* rhombohedral bismuth ferrite, ε_[0001] = +2%, uniaxial: HSE03 (remark: not the ground state) largest on-site spin moment 4.217 μ_B; vs observed: unstrained BiFeO3 (R3c): ordered moment = 3.75 μB (for Fe)
* Ge1 O4 Zr1 [P2₁/m, No. 11], ε_[010] = -1%, uniaxial: GGA-PBEsol hole eff. mass (directional harmonic avg.) 2.474 mₑ
* Ba2LaNbO6 [Amm2], at 7.5 GPa: PET-OMAD-S (machine-learned potential) volume per atom 15.9 Å3/atom; vs observed: Ba2LaNbO6 (C2/m) at ambient pressure: volume = 16.10 Å³/atom (diffraction)
* Ge3Si3N8 [Cc], +3% biaxial strain in the (001) plane, other dimensions held: GLLB-SC m_e* 0.34 mₑ
* Al7P3As2Sb2 [R3m]: r²SCAN volume per atom 23.6 Å3/atom
* Al1 Au1 Eu1 [Pnma, No. 62]: PBE+U largest on-site spin moment 6.740 μ_B
* Hg1 S6 Zn5 [Pm, No. 6]: PET-OMat-S (machine-learned potential) K_0 65 GPa
* S1 Se1 Zn2 [R3m, No. 160]: GGA-PBEsol hole eff. mass (directional harmonic avg.) 0.305 mₑ
* Mo1 Nb1 Si6 Ti1 [P2, No. 3]: LAK density of states N(E) averaged over approximately E_F ± 0.2 eV 0.299 states/eV per atom
* Ge3 Si1 Ti2 [P3m1, No. 156]: DFT-LDA volume per atom 18.6 Å3/atom
* Na2 Nb1 O6 Ta1 [Pmm2, No. 25]: HSE06@PBE theoretical direct gap E_g,dir 4.024 eV
* GdScF6 [P-3m1]: GGA-PBE magnetic moment per atom 0.88 μB/atom
* Se3 Sn1 Sr1 [P6₃/mmc, No. 194]: rSCAN (remark: doubtful: it includes the strain energy of another functional's geometry) formation energy from the elements -0.93 eV atom⁻¹
* S6 Se1 Sn2 Zn5 [R3m, No. 160]: SevenNet-l3i5 (machine-learned potential) volume per atom 23.6 Å3/atom
* RuCo3NiSi10 [Imm2], +3% biaxial strain in the (001) plane: WC density of states N(E) averaged over approximately E_F ± 0.4 eV 0.380 states/eV per atom
* Hg6 O7 Si2, 2D form, uniaxial strain ε_xx = -1.2%, x ∥ shortest lattice vector: DFT-LDA ionisation energy 4.98 eV
* aluminum nitride: PBE0 theoretical direct gap E_g,dir 6.138 eV; vs observed: band gap = 6.2 eV (wurtzite, 300 K, direct)
* PtAu [P4/mmm]: revPBE volume per atom 17.1 Å3/atom
* InGaAlP3 [Cm], +1.6% biaxial strain in the (100) plane: rev-vdW-DF2 theoretical bandgap energy 1.37 eV
* As2 Ga1 In1 [R3̄m, No. 166], cell parameters taken from InGaTe₂: GGA-PBEsol (remark: without LO-TO splitting) ω_max(Γ) 80 cm⁻¹
* Hf3 O8 Zr1 [I4̄2m, No. 121], uniaxially strained by +3% along [001], zero transverse strain: GGA-PBEsol mean NN distance 2.061 angstrom, shortest O nearest-neighbour distance 2.054 angstrom, distance from O to its farthest first-shell neighbor 2.652 angstrom
* BiNbAs2I2 [Imm2]: GGA-PBEsol formation energy from the elements -0.21 eV atom⁻¹
* Ge1 Hg1 Te2, 2D form, biaxial in-plane strain ε = +1.2%: GGA-PBEsol energy difference ΔE with respect to the unstrained lattice 1.050 meV per atom, average in-plane stress (tensile positive) 0.302 N/m
* palladium: SCAN theoretical bandgap energy 0.00 eV; vs observed: band gap = 0 eV (a metal, no gap)